DFT results

- Pd3Sn/Rh(111) at +1.5% strain, 170 °C: our DFT code (PBE) energy change of the most favourable swap with the second atomic layer 0.53 eV, frequency of the M–CO stretching mode for atop-bound CO 418 cm⁻¹, desorption temperature 381 K, θ_CO 0.47 ML
- Lu2Ru (I4/mcm): GGA-PBE crystal density 10.96 g/cm^3, formation energy with respect to competing phases -11 meV per atom, cohesive energy of the solid 5.42 eV per atom, electronic DOS g(E_F) 0.54 per eV per atom
- La2Sc2Ru3H2 (I4/mmm): r²SCAN computed energy band gap 0.00 eV
- (11-21)-oriented LaAgSi surface (P-62m): RPBE E_a(NH3(g) dissociative adsorption, RPBE) 0.19 eV, DFT-RPBE NH3 dissociation barrier relative to the adsorbed molecule 0.80 eV, RPBE energy of the NH3 dissociation transition state relative to the gas-phase molecule and clean surface 0.19 eV, adsorption energy of intact NH3 (RPBE) -0.61 eV, RPBE dissociative adsorption energy of NH3 (adjacent fragments) -1.12 eV
- Ga-doped Ge with a doping level of 10^20 cm⁻³ and a growth temperature of 600 °C: VASP (PBEsol with hybrid band edges) (remark: in holes, at the solubility limit) log10 doping limit (cm⁻³) 20.39
- ZnTe with Li impurities at 10^18.3 cm⁻³, grown at 1000 °C under conditions corresponding to 1 on a scale from anion-poor (0) to anion-rich (1): VASP (PBEsol with hybrid band edges) (remark: in holes, at the solubility limit) log10 doping limit (cm⁻³) 18.93
- LaBS3 (Pna21), phosphorus dopant on a sulfur site (P(S)): the study of a defect (r²SCAN, against HSE06's band edges) E_f(defect) at E_F = (E_V + E_C)/2 for the most favorable chemical potentials 2.13 eV
- MoS2: monolayer MoS2 with 1 Mo and 2 S removed, structure 1920d6: r²SCAN energy relative to the starting structure -0.25 eV
- monoclinic Cu2GeS3 (Cc): HSE06+D3 formation energy from the elements -0.42 eV per atom [observed: formation enthalpy = -213.7 kJ/mol (298 K, EMF)]
- LiZnAlF6 (P-421m): r²SCAN computed energy band gap 5.73 eV
- TaSb (P-6m2): r²SCAN+rVV10 mean atomic volume 20.8 Å³/atom
- RbNdO2 (R-3m): r²SCAN mean atomic volume 18.9 Å³/atom [observed: volume = 18.70 Å³/atom (diffraction)]
- ZrO2: monoclinic ZrO2 with 1 C, 1 N and 1 H added, and 1 O removed, structure fb5844: r²SCAN energy relative to the starting structure -2.87 eV
- 4H-SiC (P63mc): HSE computed energy band gap 3.14 eV [observed: band gap = 3.29 eV (4H)]
- CsOsSn4 (I4/mcm): GGA-PBE formation energy from the elements 0.00 eV per atom
- WMoO6 (Pnma): r²SCAN formation energy from the elements -2.10 eV per atom
- YNi4Cu (P63/mmc): r²SCAN crystal density 7.98 g/cm^3, formation energy with respect to competing phases 2 meV per atom, cohesive energy of the solid 4.71 eV per atom, electronic DOS g(E_F) 0.72 per eV per atom
- La3Ni4Si4 (I4mm): r²SCAN mean atomic volume 18.4 Å³/atom
- Na2Pt (P6/mmm): GGA-PBE crystal density 6.89 g/cm^3, formation energy with respect to competing phases 51 meV per atom, cohesive energy of the solid 2.70 eV per atom, electronic DOS g(E_F) 0.26 per eV per atom
- chalcopyrite AgInS2: r²SCAN mean atomic volume 24.6 Å³/atom [observed: volume = 24.16 Å³/atom (diffraction)]
- Li2Mg3F8 (C2/m): r²SCAN surface energy weighted by Wulff facet area fractions 0.56 J/m², largest {hkl} Wulff area fraction 46 %, ECS flatness 2, elongation of the equilibrium morphology 1.03, sphericity Ψ of the equilibrium particle shape 0.82, formation energy E_f of 5 nm NPs -3.556 eV per atom
- Zr Σ7(21-30) GB + Au + Pt: VASP (PBEsol) E_GB -0.287 J/m², solute segregation energy ΔE_seg -1.09 eV per solute, excess volume per GB area ΔV/A 0.651 angstrom
- (110)-oriented Ba3Ir4Ge4 surface (I-43m), different surface termination: r²SCAN+rVV10 (remark: perhaps lowered by a distortion) surface energy 1.09 J/m²
- InAlO3 (P63/mmc): HSE computed energy band gap 4.11 eV
- alpha-Al2O3 (R-3c): DD-r²SCANH computed energy band gap 10.24 eV [observed: band gap = 9.0 eV]
- PaRe2BC (Cmcm): the learned potential PET-MAD, at its own relaxed structure and not DFT's mean atomic volume of the MLFF-optimized structure 13.90 Å³/atom, formation energy ΔE_f with structures relaxed and evaluated by a machine-learned interatomic potential -0.407 eV per atom, ML-potential decomposition energy (negative if stable, all structures relaxed with the same potential) 142 meV per atom
- N-wollastonite (YSiO2N) (C2/c): r²SCAN crystal density 4.18 g/cm^3, formation energy with respect to competing phases 0 meV per atom, cohesive energy of the solid 6.73 eV per atom
- UAu4Cd2 (I4/mmm): r²SCAN total magnetic moment per atom 0.00 μB per atom
- (114)-oriented BaPd2As2 surface (I4/mmm): r²SCAN work function Φ 3.78 eV
- (311)-oriented rocksalt ScC surface (Fm-3m): GGA-PBE work function Φ 2.75 eV
- (0001)-oriented In2Hf2Nb2N3 surface (R-3m): PET-MAD transition-state energy for H2 dissociation (MLIP energies and geometries) 0.81 eV, non-dissociative H2 adsorption energy for structures optimised and evaluated with a machine-learning interatomic potential -0.08 eV, MLIP energy of adjacent coadsorbed H2 fragments (MLIP-relaxed structures) 0.31 eV
- NaGa2F7 (P1): r²SCAN crystal density 3.77 g/cm^3, cohesive energy of the solid 4.20 eV per atom